Within DFT-HSE06, CuPS (space group Pnma) (remark: doubtful) is found to have a theoretical direct band gap of 0.722 eV.

The (110) surface of Rb2PdF3Br (space group Amm2) (5.4 Å film) was studied in HISS (remark: doubtful: the cells may differ in a second way, such as a distortion that only some of them made, so their differences needn't come from the stated change), where its theoretical direct band gap equals 4.159 eV.

Within HISS, the B-type Lu2O3 (100) surface (4.5 Å film) is found to have a theoretical direct band gap of 4.775 eV. Experiment gives bulk Lu2O3 (Ia-3) a band gap of 5.79 eV (optical spectra).

A freestanding sheet of ZrW2O8 (zirconium tungsten oxide) (space group P-3m1) (2 layers) was studied in DFT (LDA), where its theoretical direct band gap equals 3.372 eV. In experiments on bulk ZrW2O8 (P213), the band gap is 4.0 eV.

Within HISS+SOC, the (001) face of KAl2NbO6 (potassium aluminum niobium oxide) (space group C2/c) (11.3 Å film) is found to have a theoretical direct band gap of 4.630 eV.

Within HISS, a freestanding sheet of SiSe (space group Cmc21) (1 layer) is found to have a theoretical direct band gap of 1.570 eV and a direction-averaged hole mass m_h (harmonic mean) of 0.879 m_0.

Within DFT-PBEsol, the (100) surface of Cs2Rb2OAt2 (space group I4/mmm) (5.7 Å film) is found to have a theoretical direct band gap of 1.407 eV.

Within DFT-HSE06, ordered In0.8Al0.2As0.4Sb0.6 (space group Imm2) is found to have a theoretical direct band gap of 0.456 eV.

The (100) face of CdS (cadmium sulfide) (space group P42/mnm) (10.6 Å film) was studied in HISS, where its theoretical direct band gap equals 2.933 eV. When bulk CdS (wurtzite, P63mc) is measured, the band gap is 2.5 eV (bulk).

A freestanding sheet of SnAu2F8 (tin gold fluoride) (space group P-1) (2 layers) was studied in HISS, where its theoretical direct band gap equals 3.936 eV.

Within HISS+SOC, Ag2SnSeTe2 (space group Cmc21) is found to have a theoretical direct band gap of 0.729 eV and a direction-averaged hole mass m_h (harmonic mean) of 0.201 m_0.

CsScCdCl6 (cesium scandium cadmium chloride) (space group P312) was studied in DFT-HSE06, where its theoretical direct band gap equals 5.187 eV.

Within r2SCAN+D4, the (100) surface of Li2ZnSiS4 (space group I-4) (11.1 Å film) is found to have a theoretical direct band gap of 3.513 eV.

Within DFT (LDA), the (100) surface of Ba4AsBr5 (space group Immm) (4.9 Å film) is found to have a theoretical direct band gap of 2.232 eV.

Within HSE06+D3, a sheet of ZrSe2I2 (space group C2/m) (1 layer) is found to have a theoretical direct band gap of 2.223 eV.

Within DFT-PBEsol, the (100) face of AgCd2GaO4 (silver cadmium gallium oxide) (space group I-42m) (7.7 Å film) is found to have a theoretical direct band gap of 0.762 eV.